Computed values

Calculations on NiCo3Fe2O8 (space group C2/m) with DFT (r2SCAN) yield a magnetic moment of 0.4 Bohr magnetons per atom.
In experiments on PbO (P4/nmm), the smallest direct gap is 2.84 eV (300 K, optical absorption). With hybrid DFT (HSE06), we obtain for lead(II) oxide (space group Pmn2₁) a computed minimum direct band gap of 2.71 eV.
With DFT (r2SCAN), we obtain for RbSrFe4As4 (space group P4/mmm) a D_calc of 5.41 g/cm³, an E_coh per atom of 3.77 eV/atom and a Fermi-level density of states of 0.56 per eV per atom.
With DFT (r2SCAN), we obtain for Ce1 Pd1 Sb1 (space group P6₃mc) a heat of formation of -1.2 eV/atom.
Calculations on trirutile cobalt antimonate with DFT (r2SCAN) yield a current spin polarization P (maximized over direction) of 0.0 %, a largest altermagnetic splitting between spin-up and spin-down bands of 0.00 eV, an average altermagnetic spin splitting of 0.000 eV and an E(lowest non-altermagnetic order) − E(lowest altermagnetic order) of -9.6 meV per magnetic atom.
Calculations on Rb3CoF6 (space group C2/m) with r2SCAN+U yield a volume per atom of 18 Å3/atom.
Calculations on Ba1 F6 Ru1 (space group R3̄) with r2SCAN+rVV10 yield a computed minimum direct band gap of 0.59 eV.
With DFT (r2SCAN), we obtain for H11 Mg2 Sc6 (space group P3m1) (spin polarization neglected) a heat of formation of -0.6 eV/atom.